crystal  space group  functional  remark  result  measured
VTiO4  I41md, No. 109  r²SCAN+U  the magnetic order is undecided  largest atomic magnetic moment 0.82 μ_B; μ0M 0.19 T; E(lowest non-FM order) − E(FM) 1 meV per magnetic atom  -
Cr2CoMgBa2F14  C2/c, No. 15  r²SCAN+U  the magnetic order is undecided  largest atomic magnetic moment 2.64 μ_B; μ0M 0.00 T; E(lowest non-FM order) − E(FM) -5 meV per magnetic atom  -
CrKRb2Cl6  Fm-3m, No. 225  DFT-HSE06  the magnetic order is undecided  largest atomic magnetic moment 2.75 μ_B; μ0M 0.00 T; E(lowest non-FM order) − E(FM) -1 meV per magnetic atom  -
InSc  P4/mmm, No. 123  DFT-r2SCAN  -  largest atomic magnetic moment 0.40 μ_B; μ0M 0.00 T; absolute value of the spin polarization at EF 0.00 %; E(lowest non-FM order) − E(FM) -4 meV per magnetic atom  -
CaFe3O5  Cmcm  r²SCAN+U  -  largest atomic magnetic moment 3.87 μ_B; μ0M 0.00 T; E(lowest non-FM order) − E(FM) -102 meV per magnetic atom  ordered moment = 3.792 μB (for Fe, 5 K, neutron powder diffraction)
ruthenarsenite (RuAs)  -  DFT-r2SCAN  -  largest atomic magnetic moment 0.32 μ_B; μ0M 0.00 T; absolute value of the spin polarization at EF 0.00 %; E(lowest non-FM order) − E(FM) -13 meV per magnetic atom  -
Sc2YTe  Cmcm, No. 63  r²SCAN+rVV10  the magnetic order is undecided  largest atomic magnetic moment 0.20 μ_B; μ0M 0.11 T; absolute value of the spin polarization at EF 6 %; E(lowest non-FM order) − E(FM) 4 meV per magnetic atom  -
SnGa3Ni12  Im-3m, No. 229  DFT-r2SCAN  -  largest atomic magnetic moment 0.33 μ_B; μ0M 0.21 T; absolute value of the spin polarization at EF 66 %; E(lowest non-FM order) − E(FM) 21 meV per magnetic atom  -
β-V4As3  -  DFT-r2SCAN  -  largest atomic magnetic moment 1.68 μ_B; μ0M 0.00 T; absolute value of the spin polarization at EF 0.00 %  -
Sn3Y10Te3  P-62m, No. 189  DFT-r2SCAN  -  largest atomic magnetic moment 0.30 μ_B; μ0M 0.08 T; absolute value of the spin polarization at EF 1 %; E(lowest non-FM order) − E(FM) 8 meV per magnetic atom  -
Zr5Mg3  Amm2, No. 38  DFT-r2SCAN  the magnetic order is undecided  largest atomic magnetic moment 0.23 μ_B; μ0M 0.05 T; absolute value of the spin polarization at EF 3 %; E(lowest non-FM order) − E(FM) 0.0 meV per magnetic atom  -
2H-TaTe2  -  rev-vdW-DF2  the magnetic order is undecided  largest atomic magnetic moment 0.13 μ_B; μ0M 0.03 T; absolute value of the spin polarization at EF 9 %; E(lowest non-FM order) − E(FM) 1 meV per magnetic atom  -